Calculated properties

PW91 predicts that InAlN2 (space group P3m1) (-1.5% biaxial strain in the (0001) plane) has a theoretical Eg^dir of 0.999 eV. In experiments on Al0.5In0.5N (alloy, wurtzite, P63mc), the optical gap is 2.56 eV (film, sputtered on sapphire, degenerate n-type 10^20-10^21 cm-3, Burstein-Moss shifted).
LDA (VWN) predicts that WMoS2Se2 (space group P3m1, No. 156) ((0001) in-plane biaxial strain of +1.2%) has a theoretical Eg^dir of 1.330 eV. When WMoS2Se2 (alloy, P63/mmc) is measured, the optical gap is 1.74 eV (nanostructure, UV-Vis absorbance).